DFT results

With PET-OMAD-S (machine-learned potential), we obtain for Cu2HgSnSe3Te (space group Cm, #8) (-1.5% biaxial strain in the (010) plane) a volume of 25.0 Å³ per atom.

With r2SCAN, we obtain for Zn2Sc2Zr (space group I4/mmm, #139) (on the lattice of Mg2Sc2Zr) a density of states within about 0.2 eV of the Fermi level of 0.885 states/eV per atom, a Drude plasma energy (mean over directions) of 3.445 eV, a Drude plasma energy (in the basal plane) of 3.812 eV, a Drude plasma energy (along c) of 2.557 eV, a resistivity times mean free path, ρλ (mean over directions) of 15.43 10⁻¹⁶ Ω m² and a resistivity times mean free path, ρλ (in the basal plane) of 12.61 10⁻¹⁶ Ω m².

With HSE06, we obtain for NbPtSi (space group P4/nmm) a formation energy of -0.78 eV per atom.

With r2SCAN, we obtain for strontium hafnate (space group Cmcm, #63) (-1.5% biaxial strain in the (010) plane) an energy relative to the unstrained cell of 5.097 meV/atom and a mean in-plane stress, positive in tension of -3.885 GPa.

With r2SCAN, we obtain for B4Al2PSb5 (space group P3m1, #156) a volume of 20.2 Å³ per atom.

Calculations on wurtzite gallium phosphide (space group P6_3mc, #186) (+0.5% biaxial strain in the (11-20) plane) with PBEsol yield a volume of 20.2 Å³ per atom. Experiment gives unstrained GaP (F-43m) a volume of 20.24 Å³/atom (diffraction).

Calculations on Ag5Sn (space group R32, #155) (+3.6% biaxial strain in the (10-10) plane) with r2SCAN (remark: without LO-TO splitting) yield a highest zone-center phonon frequency of 134 cm⁻¹.

Calculations on ordered Li3Sb0.5As0.5 (space group P4/mmm, #123) (1 + 1 superlattice) with r2SCAN yield a density of 3.135 g/cm³, a mean distance to the nearest neighbour of 2.714 Å, a lattice constant a of 4.464 Å, a lattice constant c of 6.335 Å, a mean distance from Sb to its 8 nearest neighbours of 2.785 Å and a mean distance from As to its 8 nearest neighbours of 2.691 Å.